Simulation summary

At the DFT-PBEsol level, v_Hf⁰ (site 2 of 2) in ordered Hf0.75Zr0.25Co (space group R-3m) (vs. pure elements, 32 atoms/cell) shows an E_f of 2.12 eV.
At the r2SCAN+D3(BJ) level, Ge_Al in chalcopyrite AgAlSe2 (space group I-42d) (site fraction 1/10) shows a total spin magnetic moment of the cell of 1 μ_B and a maximum spin magnetic moment on a single atom of 0.157 μ_B.
According to DFT-r2SCAN, P_N (site 1 of 5) in Ti2Nb4CN5 (space group P1) (site fraction 1/15) has a unit cell dimension a of 4.405 Å, a b of 5.406 Å, a c-axis lattice parameter of 6.272 Å, an average distance from the dopant site to its 6 nearest neighbors of 2.409 Å and a lattice volume change on a per-atom basis of 3.049 %.
According to DFT-PBEsol, Fe_Ni in Ni2SiO4 spinel (site fraction 1/8) has an energy of substitution of -0.50 eV.
At the MACE-MPA-0 (machine-learned potential) level, K_Ba in BaCuAs (space group P2_13) (site fraction 1/16) shows an energy of substitution of 0.85 eV.
According to DFT-PBEsol, Zr2Au2AlGa (space group P-4m2) has a bulk modulus B of 129 GPa.
According to SevenNet-0 (machine-learned potential), Ga_Sb⁰ (site 2 of 2) in Ga3PSb2 (space group R3) (vs. pure elements, 24 atoms/cell) has an E_f of 0.67 eV.
At the HISS level, C_N (site 2 of 2) in CdSiN2 (space group Pna2_1) (site fraction 1/16) shows a computed energy separation between the highest filled and lowest empty states of 1.836 eV, a total spin magnetic moment of the cell of 1 μ_B and a maximum spin magnetic moment on a single atom of 0.417 μ_B.
According to HSE03, a (010)-oriented surface of FePd2Ni6 (space group C2/m) (d_slab = 5.3 Å) has a DOS within ~0.2 eV of EF of 0.293 states/eV per atom, a spin polarization near EF of -10.38 % and a maximum spin magnetic moment on a single atom of 3.466 μ_B.
At the BEEF-vdW level, Pt2Ni5Ga2 (space group C2/m) shows a DOS within ~0.2 eV of EF of 1.110 states/eV per atom.
According to DFT-HSE06, a (001)-oriented surface of NiV2S4 (space group C2/m) (d_slab = 5.2 Å) (remark: doubtful: it includes the strain energy of another functional's geometry) has a surface energy γ of 1.53 J/m².
According to DFT-r2SCAN, HfRuCoAl (space group F-43m) (remark: doubtful: the gap is so narrow that the bands may be crossed or inverted) has a computed direct band gap of 0.035 eV.
At the DFT (LDA) level, a (0001)-oriented surface of Ti3Nb2Al2 (space group R-3m) (d_slab = 13.3 Å) shows a surface energy γ of 2.75 J/m².
According to DFT-HSE06, Mg substituting for In in PdAu2In (space group I-4m2) (1 in 8) has an energy of substitution of -0.78 eV.
According to DFT-PBEsol, a (100)-oriented surface of BeHgZn3Te5 (space group Imm2) (d_slab = 6.4 Å) has an ionisation energy of 4.90 eV.
At the TM level, Fe_Au⁰ in Sc2FeAu (space group P4/mmm) (32-atom supercell) (remark: doubtful: the cells may be in different spin or electronic states, so their differences needn't come from the stated change) shows a DOS within ~0.4 eV of EF of 0.710 states/eV per atom, a spin polarization near EF of -16.61 %, a total spin magnetic moment of the cell of 3.771 μ_B and a maximum spin magnetic moment on a single atom of 2.121 μ_B.
According to DFT-HSE06, Zr_Y in Y2Au3Ga4Al (space group C222) (site fraction 1/6) has a DOS within ~0.4 eV of EF of 0.298 states/eV per atom.
At the DFT-HSE06 level, ZrO2 (space group Pbcn) shows a cell volume per atom of 12.4 Å³ per atom. When ZrO2 (P21/c) is measured, the volume is 11.88 Å³/atom (diffraction).
According to DFT-HSE06, the (110) surface of IrRhZnSi (space group F-43m) (6.3 Å film) (remark: doubtful: it includes the strain energy of another functional's geometry) has a surface energy γ of 1.49 J/m².
According to DFT-r2SCAN, a (100)-oriented surface of ordered Hf0.5Zr0.5Zn2 (space group Immm) (d_slab = 8.5 Å) has a DOS within ~0.2 eV of EF of 0.986 states/eV per atom.
At the r2SCAN+SOC level, CuInSn2 (space group P4/mmm) (remark: doubtful) shows an average band velocity magnitude at EF of 9.197 10⁵ m/s.
According to r2SCAN+SOC, a (0001)-oriented surface of Au2Ga2Sb (space group P6_3/mmc) (d_slab = 19.2 Å) has a surface energy γ of 0.67 J/m².
According to AM05, Cd_Cu in RbCuO (space group I4/mmm) (site fraction 1/12) has a computed widest band gap in the vicinity of the Fermi level of 0.369 eV and a computed energy separation between the highest filled and lowest empty states of 0.000 eV.
At the DFT-HSE06 level, a (010)-oriented surface of Pd4Au3Sn2 (space group C2/m) (d_slab = 6.2 Å) (remark: doubtful: it includes the strain energy of another functional's geometry) shows a surface energy γ of 1.08 J/m².